First-principles data

Task: estimate the HSE06@PBE result for a two-dimensional (2D) nanosheet of monoclinic ordered MoS1.5Se0.5 (Cm) (2 layers).
Answer: calculated electronic band gap 1.6 eV
As measured, MoS1.5Se0.5 (alloy, P63/mmc) has an optical gap of 1.79 eV (1 layer, photoluminescence).

Task: estimate the PBE0@PBE result for the orthorhombic Zn3SO2 (110) surface (Cmc2_1) (10.4 Å film).
Answer: calculated electronic band gap 3.8 eV

Task: estimate the HSE06@PBE result for PbCd5Se2S3Te (Cm).
Answer: calculated electronic band gap 1.3 eV

Q: What does HSEsol give for the corundum-type indium oxide (10-11) surface (R-3c) (9.2 Å film)?
A: The calculated electronic band gap is 2.1 eV.
When bulk In2O3 (corundum (α), R-3c) is measured, the optical gap is 3.7 eV.

Task: estimate the r²SCAN+D3(BJ) result for HgZnSeTe (P3m1).
Answer: calculated electronic band gap 0.2 eV

Task: estimate the GGA-PBE result for the rock-salt tin antimonide (001) surface (12.4 Å film).
Answer: calculated electronic band gap 0.0 eV
Experiment gives bulk SnSb (phase not stated) a band gap of 0 eV (a metal, no gap).

Q: What does GGA-PBEsol give for a (11-20)-oriented slab of ordered Ga0.5Al0.5N (about 8 Å thick, with B for the outermost Ga)?
A: The calculated electronic band gap is 2.2 eV.

Q: What does GGA-PBEsol give for a two-dimensional (2D) nanosheet of W3Se5S?
A: The calculated electronic band gap is 1.7 eV.

Q: What does LDA give for the tetragonal TiMoN (110) surface (I4_1md) (4.4 Å film)?
A: The calculated electronic band gap is 0.0 eV.

Task: estimate the GGA-PBE result for the tetragonal LaNiBN (100) surface (P4/nmm) (3.7 Å film).
Answer: calculated electronic band gap 0.0 eV
Experimentally, bulk LaNiBN (P4/nmm) has a band gap of 0 eV (a metal, no gap).

Task: estimate the HSE06@PBE result for the (100) surface of GaAlTeO6 (P-421m) (9.1 Å film).
Answer: calculated electronic band gap 2.7 eV

Task: estimate the HSE06@PBE result for a two-dimensional (2D) nanosheet of monoclinic ordered Cd0.5Zn0.5Cl2 (C2/m) (1 layer).
Answer: calculated electronic band gap 5.4 eV

Task: estimate the HSEsol result for tetragonal hafnium silicate (HfSiO4) (I4_1md).
Answer: calculated electronic band gap 5.0 eV
In the lab, HfSiO4 (amorphous) shows a band gap of 6.0 eV.

Q: What does GGA-PBE give for the C40 niobium disilicide (0001) surface (P6_422) (11.0 Å film)?
A: The calculated electronic band gap is 0.0 eV.
When bulk NbSi2 (P6222) is measured, the band gap is 0 eV (a metal, no gap).

Task: estimate the r²SCAN result for the orthorhombic Ta2VC3 (001) surface (Immm) (18.5 Å film).
Answer: calculated electronic band gap 0.0 eV

Q: What does GGA-PBE give for 2H-cadmium iodide (P-3m1)?
A: The calculated electronic band gap is 2.3 eV.
In experiments on it, the band gap is 3.48 eV (an indirect gap, at 77 K, by optical absorption, on a single crystal).

Task: estimate the GGA-PBEsol result for the (100) surface of Ga2Te5 (I4/m) (11.8 Å film).
Answer: calculated electronic band gap 1.0 eV
Experimentally, Ga2Te5 (I4/m) has a smallest direct gap of 1.36 eV (film, optical absorption corrected for scattering).

Q: What does GGA-PBE give for the rutile titanium dioxide (100) surface (9.2 Å film)?
A: The calculated electronic band gap is 2.4 eV.
When bulk TiO2 (rutile, P42/mnm) is measured, the band gap is 3.02 eV.

Task: estimate the GGA-PBEsol result for a (11-20) film of Ti (about 7 Å thick, with Ni for the outermost Ti).
Answer: calculated electronic band gap 0.0 eV

Q: What does r²SCAN give for a two-dimensional (2D) nanosheet of NbW3TeS3Se4?
A: The calculated electronic band gap is 0.0 eV.

Task: estimate the RPBE+D4 result for a sheet of Ga3SeS2 (C2/m) (3 layers).
Answer: calculated electronic band gap 1.8 eV

Q: What does LDA give for cubic La3In (Fm-3m)?
A: The calculated electronic band gap is 0.0 eV.
In experiments on La3In (Pm-3m), the band gap is 0 eV (a metal, no gap).

Task: estimate the r²SCAN result for the (10-10) surface plane of trigonal tin dioxide (SnO2) (P3_121) (10.6 Å film).
Answer: calculated electronic band gap 1.7 eV
Experiment gives bulk SnO2 (P42/mnm) an optical gap of 3.63 eV (powder, diffuse reflectance).

Task: estimate the HSE06@PBE result for a two-dimensional (2D) nanosheet of gamma-gallium selenide (R3m) (4 layers).
Answer: calculated electronic band gap 1.8 eV
Experimentally, GaSe (R3m) has a band gap of 3.5 eV (film, doped, 1 layer, 77 K, Scanning tunnelling spectroscopy).

Task: estimate the LDA result for monoclinic HfTiN2BrCl (Pm).
Answer: calculated electronic band gap 1.0 eV

Q: What does r²SCAN give for a two-dimensional (2D) nanosheet of hexagonal MoSSe (P6_3mc) (3 layers)?
A: The calculated electronic band gap is 0.3 eV.
Measurements on MoSSe (P3m1) find an optical gap of 1.78 eV (film, 1 layer, 0 K, photoluminescence of the neutral exciton).

Q: What does GGA-PBEsol give for TiGeO4 (Cmmm)?
A: The calculated electronic band gap is 1.2 eV.

Task: estimate the WC result for the baddeleyite-type TaNO (010) surface (7.6 Å film).
Answer: calculated electronic band gap 0.8 eV
Experimentally, bulk TaNO (P21/c) has a band gap of 2.4 eV (powder, metal-loaded photocatalyst).

Task: estimate the HSE result for rock-salt PbSe (Fm-3m).
Answer: calculated electronic band gap 0.8 eV
When PbSe (Fm-3m) is measured, the band gap is 0.27 eV (halite).

Task: estimate the PBEsol+D3(BJ) result for Sn2SiGeS4Se4 (C2).
Answer: calculated electronic band gap 1.6 eV

Q: What does GGA-PBE give for InAlO3 (C2/m)?
A: The calculated electronic band gap is 2.4 eV.

Task: estimate the r²SCAN+rVV10 result for a two-dimensional (2D) nanosheet of orthorhombic ordered MoS0.5Se1.5 (Pmn2_1) (1 layer).
Answer: calculated electronic band gap 1.6 eV